DFT results

NiRu [R-3m], +3.6% biaxial strain in the (0001) plane; PBEsol; lattice constant a 2.699 Å; lattice constant c 24.19 Å; density 10.43 g/cm³; mean distance to the nearest neighbour 2.514 Å; shortest distance from Ru to its first shell of neighbours 2.568 Å; longest distance from Ru to its first shell of neighbours 2.699 Å
AgLaO<sub>2</sub> [R-3m, rhombohedral], +2% [0001] uniaxial strain; PBEsol; lattice constant a 3.771 Å; lattice constant c 18.55 Å; density 6.078 g/cm³; mean distance to the nearest neighbour 2.131 Å; shortest distance from La to its first shell of neighbours 2.420 Å; longest distance from La to its first shell of neighbours 2.420 Å
Cu<sub>6</sub>Na<sub>3</sub>K<sub>3</sub>As<sub>4</sub> [Cm, monoclinic], -0.75% isotropic strain within the (001) plane; PBEsol; lattice constant a 13.70 Å; lattice constant b 5.412 Å; lattice constant c 9.499 Å; density 4.193 g/cm³; mean distance to the nearest neighbour 2.675 Å; shortest distance from Na to its first shell of neighbours 3.103 Å
Mo<sub>2</sub>WTaC<sub>4</sub> [P-6m2, hexagonal]; PBEsol; lattice constant a 3.602 Å; lattice constant c 8.586 Å; density 10.41 g/cm³; mean distance to the nearest neighbour 2.080 Å; shortest distance from Mo to its first shell of neighbours 2.080 Å; longest distance from Mo to its first shell of neighbours 2.167 Å
ordered Sn<sub>0.5</sub>Ge<sub>0.5</sub>O<sub>2</sub> [Pnc2, orthorhombic]; PBEsol; lattice constant a 5.022 Å; lattice constant b 4.559 Å; lattice constant c 5.540 Å; density 6.686 g/cm³; mean distance to the nearest neighbour 1.906 Å
α-beryllium chloride [Ibam, orthorhombic], +1% isotropic strain within the (100) plane; r²SCAN+D3(BJ) (remark: doubtful); lattice constant a 5.142 Å [measured: BeCl2 (Ibam): a = 5.285, b = 9.807, c = 5.227 Å (diffraction, on the paper's own axes)]
PbCu<sub>2</sub>GeO<sub>4</sub> [P-3m1, trigonal], at 4 GPa; LDA; lattice constant a 3.259 Å; lattice constant c 11.63 Å; density 7.305 g/cm³; mean distance to the nearest neighbour 1.869 Å; mean distance from the Cu site to its 2 nearest neighbours 1.762 Å
wurtzite beryllia [P6<sub>3</sub>mc, hexagonal], +2.4% isotropic strain within the (0001) plane; PBE; lattice constant a 2.779 Å; lattice constant c 4.368 Å; density 2.844 g/cm³; mean distance to the nearest neighbour 1.662 Å; shortest distance from O to its first shell of neighbours 1.662 Å; longest distance from O to its first shell of neighbours 1.687 Å [measured: unstrained BeO (P63mc): density 3000 kg/m³ (300 K); unstrained BeO (wurtzite, P63mc): a = 2.7, c = 4.38 Å]
Ni<sub>2</sub>YEuB<sub>8</sub> [I4/mmm, tetragonal]; PBE+U; lattice constant a 7.612 Å; lattice constant c 8.583 Å
Mg3Zn5S4Se4 [Pm], -1.5% uniaxial strain along [010]; PBEsol; lattice constant a 9.491 Å; lattice constant b 3.894 Å; lattice constant c 9.502 Å; density 3.997 g/cm³; mean distance to the nearest neighbour 2.382 Å; shortest distance from Se to its first shell of neighbours 2.422 Å
Sn<sub>3</sub>TiS<sub>4</sub>Se<sub>4</sub> [C2/m, monoclinic], -1.2% [001] uniaxial strain; r2SCAN; lattice constant a 12.60 Å; lattice constant b 7.701 Å; lattice constant c 7.235 Å; density 4.790 g/cm³; mean distance to the nearest neighbour 2.559 Å; shortest distance from S to its first shell of neighbours 2.459 Å
Hf<sub>2</sub>ScNaO<sub>6</sub> [I-42m, tetragonal]; PBE; lattice constant a 5.544 Å; lattice constant c 8.246 Å; density 6.827 g/cm³; mean distance to the nearest neighbour 2.153 Å; shortest distance from Sc to its first shell of neighbours 2.151 Å; longest distance from Sc to its first shell of neighbours 2.151 Å
Al<sub>6</sub>NP<sub>3</sub>Sb<sub>2</sub> [P3m1, trigonal], at 3 GPa; r2SCAN; lattice constant a 3.859 Å; lattice constant c 19.22 Å; density 3.432 g/cm³; mean distance to the nearest neighbour 2.297 Å; shortest distance from Sb to its first shell of neighbours 2.525 Å; longest distance from Sb to its first shell of neighbours 2.631 Å
PtFeSr [Imma, orthorhombic]; PBEsol; lattice constant a 5.143 Å; lattice constant b 5.675 Å; lattice constant c 7.635 Å; density 10.09 g/cm³; mean distance to the nearest neighbour 2.788 Å
Al<sub>3</sub>RuTi<sub>2</sub> [I-4m2, tetragonal], +2.4% isotropic strain within the (001) plane; PBEsol; lattice constant a 4.121 Å; lattice constant c 22.07 Å; density 4.923 g/cm³; mean distance to the nearest neighbour 2.665 Å; shortest distance from Al to its first shell of neighbours 2.566 Å; longest distance from Al to its first shell of neighbours 2.924 Å
VAu<sub>4</sub>O<sub>4</sub> [I-42m, tetragonal]; PBEsol; lattice constant a 8.154 Å; lattice constant c 4.027 Å; density 11.20 g/cm³; mean distance to the nearest neighbour 1.957 Å; shortest distance from O to its first shell of neighbours 1.733 Å; longest distance from O to its first shell of neighbours 1.733 Å
zinc silicon nitride (ZnSiN<sub>2</sub>) [P3m1, trigonal]; PBEsol; lattice constant a 3.044 Å; lattice constant c 5.210 Å; density 4.826 g/cm³; mean distance to the nearest neighbour 1.781 Å
ZrPt3Se8 [P2/m], +0.8% biaxial strain in the (001) plane; PBE+D3(BJ); lattice constant a 6.422 Å; lattice constant b 3.782 Å; lattice constant c 10.61 Å; density 8.434 g/cm³; mean distance to the nearest neighbour 2.555 Å; shortest distance from Zr to its first shell of neighbours 2.691 Å
ordered W<sub>0.5</sub>Mo<sub>0.5</sub>N [P-3m1, trigonal], -0.5% isotropic strain within the (0001) plane; PBEsol; lattice constant a 2.817 Å; lattice constant c 5.715 Å; density 13.01 g/cm³; mean distance to the nearest neighbour 2.163 Å; shortest distance from N to its first shell of neighbours 2.161 Å; longest distance from N to its first shell of neighbours 2.169 Å
LuYO<sub>3</sub> [P3m1, trigonal]; PBE; lattice constant a 3.618 Å; lattice constant c 5.833 Å; density 7.833 g/cm³; mean distance to the nearest neighbour 2.246 Å; shortest distance from O to its first shell of neighbours 2.153 Å; longest distance from O to its first shell of neighbours 2.569 Å
wurtzite aluminium phosphide, -2% [1-100] uniaxial strain; PBEsol; lattice constant a 3.811 Å; lattice constant c 6.360 Å; density 2.374 g/cm³; mean distance to the nearest neighbour 2.350 Å; shortest distance from Al to its first shell of neighbours 2.350 Å; longest distance from Al to its first shell of neighbours 2.374 Å [measured: unstrained AlP (zincblende, F-43m): density 2.42 g/cm³ (298 K)]
SnSrNa<sub>2</sub>O<sub>4</sub> [P-6m2, hexagonal], +1.6% [0001] uniaxial strain; PBE; lattice constant a 4.028 Å; lattice constant c 9.521 Å; density 3.926 g/cm³; mean distance to the nearest neighbour 2.196 Å; shortest distance from Sn to its first shell of neighbours 1.961 Å; longest distance from Sn to its first shell of neighbours 1.961 Å
Zn<sub>6</sub>MgSe<sub>7</sub> [R3m, rhombohedral], +0.8% isotropic strain within the (0001) plane; PBE; lattice constant a 4.112 Å; lattice constant c 69.74 Å; density 4.728 g/cm³; mean distance to the nearest neighbour 2.491 Å; shortest distance from Se to its first shell of neighbours 2.482 Å; longest distance from Se to its first shell of neighbours 2.601 Å
ordered Ta<sub>0.6</sub>Nb<sub>0.4</sub>C [R-3m, rhombohedral]; PBEsol; lattice constant a 3.141 Å; lattice constant c 38.54 Å; density 11.93 g/cm³; mean distance to the nearest neighbour 2.219 Å; shortest distance from Nb to its first shell of neighbours 2.221 Å; longest distance from Nb to its first shell of neighbours 2.232 Å